- ZnIr3W2 (space group P-6m2): PBEsol intrinsic (phonon-limited) resistivity along the easy transport direction at 300 K 7.92 uOhm cm, resistivity anisotropy ρ_max/ρ_min 2.03, phonon-limited electrical resistivity at 77 K from the Ziman formula 1.39 uOhm cm, phonon-limited temperature coefficient of resistivity α (300 K) 0.36 % per K, electron momentum relaxation time at 300 K (Drude model) 14.1 fs, PBEsol plasma energy 6.04 eV
- InAgLi2 (space group F-43m): PBEsol intrinsic (phonon-limited) resistivity along the easy transport direction at 300 K 7.71 uOhm cm, resistivity anisotropy ρ_max/ρ_min 1.00, phonon-limited electrical resistivity at 77 K from the Ziman formula 1.33 uOhm cm, phonon-limited temperature coefficient of resistivity α (300 K) 0.37 % per K, electron momentum relaxation time at 300 K (Drude model) 11.5 fs, PBEsol plasma energy 7.44 eV
- Li2IrPt (space group P-6m2): PBEsol intrinsic (phonon-limited) resistivity along the easy transport direction at 300 K 5.01 uOhm cm, resistivity anisotropy ρ_max/ρ_min 61.58, square-wire resistivity ρ (w = 8 nm, T = 300 K) 9.1 uOhm cm
- CrB-type NbB (space group Cmcm): r2SCAN intrinsic (phonon-limited) resistivity along the easy transport direction at 300 K 8.37 uOhm cm, resistivity anisotropy ρ_max/ρ_min 1.53, phonon-limited resistivity at 77 K from the Ziman formula (r2SCAN) 0.62 uOhm cm, temperature coefficient of resistivity (TCR) due to electron-phonon scattering at 300 K, calculated with r2SCAN 0.455 % per K, τ_Drude (300 K, r2SCAN) 21.0 fs, intraband plasma energy at the r2SCAN level 4.90 eV
- PbCuY (space group P63mc): PBEsol intrinsic (phonon-limited) resistivity along the easy transport direction at 300 K 18.75 uOhm cm, resistivity anisotropy ρ_max/ρ_min 2.86, phonon-limited electrical resistivity at 77 K from the Ziman formula 4.43 uOhm cm, phonon-limited temperature coefficient of resistivity α (300 K) 0.35 % per K, electron momentum relaxation time at 300 K (Drude model) 43.9 fs, PBEsol plasma energy 2.16 eV
- C11b WSi2: PBEsol intrinsic (phonon-limited) resistivity along the easy transport direction at 300 K 8.39 uOhm cm, resistivity anisotropy ρ_max/ρ_min 1.48, phonon-limited electrical resistivity at 77 K from the Ziman formula 1.07 uOhm cm, phonon-limited temperature coefficient of resistivity α (300 K) 0.41 % per K, electron momentum relaxation time at 300 K (Drude model) 58.8 fs, PBEsol plasma energy 2.79 eV [experiment: plasma energy = 1.7 eV (in the basal plane, optical)]
- Al6RaGe2 (space group I4/mmm): r2SCAN intrinsic (phonon-limited) resistivity along the easy transport direction at 300 K 10.80 uOhm cm, resistivity anisotropy ρ_max/ρ_min 36.07, phonon-limited resistivity at 77 K from the Ziman formula (r2SCAN) 2.15 uOhm cm, temperature coefficient of resistivity (TCR) due to electron-phonon scattering at 300 K, calculated with r2SCAN 0.378 % per K, τ_Drude (300 K, r2SCAN) 9.5 fs, intraband plasma energy at the r2SCAN level 5.68 eV
- InY3N (space group Pm-3m): PBEsol intrinsic (phonon-limited) resistivity along the easy transport direction at 300 K 22.59 uOhm cm, resistivity anisotropy ρ_max/ρ_min 1.00, phonon-limited electrical resistivity at 77 K from the Ziman formula 2.87 uOhm cm, phonon-limited temperature coefficient of resistivity α (300 K) 0.39 % per K, electron momentum relaxation time at 300 K (Drude model) 21.8 fs, PBEsol plasma energy 3.15 eV
- CaCu5-type Cu5Sr: r2SCAN intrinsic (phonon-limited) resistivity along the easy transport direction at 300 K 6.75 uOhm cm
- TcW3Ti2 (space group P4/mmm): PBEsol intrinsic (phonon-limited) resistivity along the easy transport direction at 300 K 6.89 uOhm cm, resistivity anisotropy ρ_max/ρ_min 1.80, phonon-limited electrical resistivity at 77 K from the Ziman formula 1.00 uOhm cm, phonon-limited temperature coefficient of resistivity α (300 K) 0.38 % per K, electron momentum relaxation time at 300 K (Drude model) 15.3 fs, PBEsol plasma energy 6.28 eV
- RhMgH (space group Pmma): r2SCAN intrinsic (phonon-limited) resistivity along the easy transport direction at 300 K 9.24 uOhm cm
- ordered CaMg0.5Cd0.5 (space group Fm-3m): PBEsol intrinsic (phonon-limited) resistivity along the easy transport direction at 300 K 12.92 uOhm cm, resistivity anisotropy ρ_max/ρ_min 1.00, square-wire resistivity ρ (w = 8 nm, T = 300 K) 23.0 uOhm cm
- Pt2Li2H3 (space group Pmmm): PBEsol intrinsic (phonon-limited) resistivity along the easy transport direction at 300 K 2.41 uOhm cm, resistivity anisotropy ρ_max/ρ_min 2.80, phonon-limited electrical resistivity at 77 K from the Ziman formula 0.41 uOhm cm, phonon-limited temperature coefficient of resistivity α (300 K) 0.485 % per K, electron momentum relaxation time at 300 K (Drude model) 18.9 fs, PBEsol plasma energy 7.95 eV
- Ga2Ra (space group P6/mmm): r2SCAN intrinsic (phonon-limited) resistivity along the easy transport direction at 300 K 87.93 uOhm cm, resistivity anisotropy ρ_max/ρ_min 1.58, phonon-limited resistivity at 77 K from the Ziman formula (r2SCAN) 20.28 uOhm cm, temperature coefficient of resistivity (TCR) due to electron-phonon scattering at 300 K, calculated with r2SCAN 0.35 % per K, τ_Drude (300 K, r2SCAN) 6.9 fs, intraband plasma energy at the r2SCAN level 2.66 eV
- rock-salt HfN (space group Fm-3m): PBEsol intrinsic (phonon-limited) resistivity along the easy transport direction at 300 K 11.00 uOhm cm, resistivity anisotropy ρ_max/ρ_min 1.00, phonon-limited electrical resistivity at 77 K from the Ziman formula 1.39 uOhm cm, phonon-limited temperature coefficient of resistivity α (300 K) 0.42 % per K, electron momentum relaxation time at 300 K (Drude model) 5.1 fs, PBEsol plasma energy 9.32 eV [experiment: HfN (Fm-3m): plasma energy = 7.3 eV (film, 295 K, Drude-Lorentz fit to published optical spectra)]
- WTiC2 (space group P63/mmc): PBEsol intrinsic (phonon-limited) resistivity along the easy transport direction at 300 K 26.97 uOhm cm, resistivity anisotropy ρ_max/ρ_min 1.38, phonon-limited electrical resistivity at 77 K from the Ziman formula 2.35 uOhm cm, phonon-limited temperature coefficient of resistivity α (300 K) 0.49 % per K, electron momentum relaxation time at 300 K (Drude model) 41.8 fs, PBEsol plasma energy 1.99 eV
- Pt2OsLi (space group P-6m2): PBEsol intrinsic (phonon-limited) resistivity along the easy transport direction at 300 K 7.30 uOhm cm, resistivity anisotropy ρ_max/ρ_min 8.11, phonon-limited electrical resistivity at 77 K from the Ziman formula 1.83 uOhm cm, phonon-limited temperature coefficient of resistivity α (300 K) 0.35 % per K, electron momentum relaxation time at 300 K (Drude model) 11.3 fs, PBEsol plasma energy 6.49 eV
- MgB (space group P63/mmc): PBEsol intrinsic (phonon-limited) resistivity along the easy transport direction at 300 K 5.67 uOhm cm, resistivity anisotropy ρ_max/ρ_min 1.91, square-wire resistivity ρ (w = 8 nm, T = 300 K) 19.1 uOhm cm, phonon-limited resistivity–density product at 300 K 15.6 μΩ cm g/cm³
- Li2RhGa (space group F-43m): PBEsol intrinsic (phonon-limited) resistivity along the easy transport direction at 300 K 7.90 uOhm cm, resistivity anisotropy ρ_max/ρ_min 1.00, square-wire resistivity ρ (w = 8 nm, T = 300 K) 21.7 uOhm cm
- LiPt (space group P-6m2): r2SCAN intrinsic (phonon-limited) resistivity along the easy transport direction at 300 K 3.25 uOhm cm, resistivity anisotropy ρ_max/ρ_min 3.60, phonon-limited resistivity at 77 K from the Ziman formula (r2SCAN) 0.72 uOhm cm, temperature coefficient of resistivity (TCR) due to electron-phonon scattering at 300 K, calculated with r2SCAN 0.36 % per K, τ_Drude (300 K, r2SCAN) 23.0 fs, intraband plasma energy at the r2SCAN level 7.05 eV
- ZnRh2Fe (space group Fm-3m): PBEsol intrinsic (phonon-limited) resistivity along the easy transport direction at 300 K 7.80 uOhm cm, average phonon-limited current spin polarization 48 %, unsigned mean current spin polarisation with phonon scattering alone 48 %, maximum spin polarization of the phonon-limited current over all directions 48 %
- Sn2CuLi2 (space group I41/amd): r2SCAN intrinsic (phonon-limited) resistivity along the easy transport direction at 300 K 11.45 uOhm cm, resistivity anisotropy ρ_max/ρ_min 1.27, phonon-limited resistivity at 77 K from the Ziman formula (r2SCAN) 1.90 uOhm cm, temperature coefficient of resistivity (TCR) due to electron-phonon scattering at 300 K, calculated with r2SCAN 0.37 % per K, τ_Drude (300 K, r2SCAN) 15.4 fs, intraband plasma energy at the r2SCAN level 5.07 eV
- AgMg2Li (space group Fm-3m): PBEsol intrinsic (phonon-limited) resistivity along the easy transport direction at 300 K 4.83 uOhm cm, resistivity anisotropy ρ_max/ρ_min 1.00, phonon-limited electrical resistivity at 77 K from the Ziman formula 0.67 uOhm cm, phonon-limited temperature coefficient of resistivity α (300 K) 0.38 % per K, electron momentum relaxation time at 300 K (Drude model) 18.0 fs, PBEsol plasma energy 7.50 eV
- full-Heusler SnMnCo2: PBEsol intrinsic (phonon-limited) resistivity along the easy transport direction at 300 K 8.07 uOhm cm, average phonon-limited current spin polarization 75 %, unsigned mean current spin polarisation with phonon scattering alone 75 %, maximum spin polarization of the phonon-limited current over all directions 75 %
- SnAuCa (space group F-43m): PBEsol intrinsic (phonon-limited) resistivity along the easy transport direction at 300 K 31.79 uOhm cm, resistivity anisotropy ρ_max/ρ_min 1.00, phonon-limited electrical resistivity at 77 K from the Ziman formula 6.55 uOhm cm, phonon-limited temperature coefficient of resistivity α (300 K) 0.35 % per K, electron momentum relaxation time at 300 K (Drude model) 7.8 fs, PBEsol plasma energy 4.44 eV
- Re4WN (space group P3m1): PBEsol intrinsic (phonon-limited) resistivity along the easy transport direction at 300 K 23.40 uOhm cm, resistivity anisotropy ρ_max/ρ_min 4.64, square-wire resistivity ρ (w = 8 nm, T = 300 K) 31.1 uOhm cm
- PtIn2 (space group Fm-3m): PBEsol intrinsic (phonon-limited) resistivity along the easy transport direction at 300 K 5.71 uOhm cm, resistivity anisotropy ρ_max/ρ_min 1.00, phonon-limited electrical resistivity at 77 K from the Ziman formula 1.14 uOhm cm, phonon-limited temperature coefficient of resistivity α (300 K) 0.35 % per K, electron momentum relaxation time at 300 K (Drude model) 14.0 fs, PBEsol plasma energy 7.84 eV
- Be2Pd3 (space group I4/mmm): PBEsol intrinsic (phonon-limited) resistivity along the easy transport direction at 300 K 4.02 uOhm cm, resistivity anisotropy ρ_max/ρ_min 1.42, phonon-limited electrical resistivity at 77 K from the Ziman formula 0.56 uOhm cm, phonon-limited temperature coefficient of resistivity α (300 K) 0.40 % per K, electron momentum relaxation time at 300 K (Drude model) 24.6 fs, PBEsol plasma energy 6.69 eV
- Al2YC2 (space group P-3m1): PBEsol intrinsic (phonon-limited) resistivity along the easy transport direction at 300 K 8.30 uOhm cm, resistivity anisotropy ρ_max/ρ_min 17.39, phonon-limited electrical resistivity at 77 K from the Ziman formula 1.05 uOhm cm, phonon-limited temperature coefficient of resistivity α (300 K) 0.44 % per K, electron momentum relaxation time at 300 K (Drude model) 16.8 fs, PBEsol plasma energy 4.91 eV
- YCaTe2 (space group P4/mmm): PBEsol intrinsic (phonon-limited) resistivity along the easy transport direction at 300 K 21.93 uOhm cm, resistivity anisotropy ρ_max/ρ_min 1.35, phonon-limited electrical resistivity at 77 K from the Ziman formula 5.32 uOhm cm, phonon-limited temperature coefficient of resistivity α (300 K) 0.35 % per K, electron momentum relaxation time at 300 K (Drude model) 10.0 fs, PBEsol plasma energy 4.29 eV
- Al2Be2Y (space group I4/mmm): PBEsol intrinsic (phonon-limited) resistivity along the easy transport direction at 300 K 8.08 uOhm cm, resistivity anisotropy ρ_max/ρ_min 2.04, phonon-limited electrical resistivity at 77 K from the Ziman formula 0.76 uOhm cm, phonon-limited temperature coefficient of resistivity α (300 K) 0.44 % per K, electron momentum relaxation time at 300 K (Drude model) 21.1 fs, PBEsol plasma energy 4.89 eV
- delta-AuSn (space group P63/mmc): PBEsol intrinsic (phonon-limited) resistivity along the easy transport direction at 300 K 9.91 uOhm cm, resistivity anisotropy ρ_max/ρ_min 1.40, phonon-limited electrical resistivity at 77 K from the Ziman formula 2.48 uOhm cm, phonon-limited temperature coefficient of resistivity α (300 K) 0.34 % per K, electron momentum relaxation time at 300 K (Drude model) 8.3 fs, PBEsol plasma energy 7.35 eV